Benchmark for L21 ErAu2In

### Lattice constant a
| source | value | notes |
|---|---|---|
| PBEsol | 6.887 Å | calculated |
| lab | 6.864 Å | Heusler type, 298 K, cubic cell doubled relative to CsCl cell |

### Volume
| source | value | notes |
|---|---|---|
| SevenNet-0 (machine-learned potential) | 21.2 Å³/atom | calculated |
| PBEsol | 20 Å³/atom | calculated |
| r²SCAN | 20.5 Å³/atom | calculated |
| lab | 20.21 Å³/atom | diffraction |